Sc2Rh5ZnB2 (P4/mbm); r²SCAN; computed band gap: 0.00 eV
Ti5V (Amm2), (010) facet; r²SCAN; adsorption energy of whole CH4 in r2SCAN: -0.09 eV
Hf5C4O (C2/m), (101) facet; r²SCAN; surface energy: 1.84 J/m2
ZrBi (Cmcm), (010) facet; r²SCAN; work function: 4.33 eV
Mg6GaSn2 (Immm); r²SCAN; volume: 24.5 Å³/atom
Co2Si (Amm2); r²SCAN; net magnetic moment: 0.74 μB/atom
Fe2VGa (Fm-3m), elements: metals; LDA; energy of the cheapest swap of two unlike atoms: 0.85 eV
Cu2ZnSiTe4 (I-42m); HSE06+D3; volume: 25.5 Å³/atom
MgAu2Ga (P63/mmc), (21-30) surface; r2SCAN+rVV10; surface energy: 1.28 J/m2
CuCo2S4 (Fd-3m); r²SCAN; volume: 15.0 Å³/atom; vs measured: volume = 15.14 Å³/atom (diffraction)
Be16Ge8Si8BiP31 (P1); r2SCANh; formation energy: -0.37 eV/atom
HfRh2Au (P4/mmm), (111) facet; RPA, on RPBE's structures; adsorption energy of CO in the RPA: -1.79 eV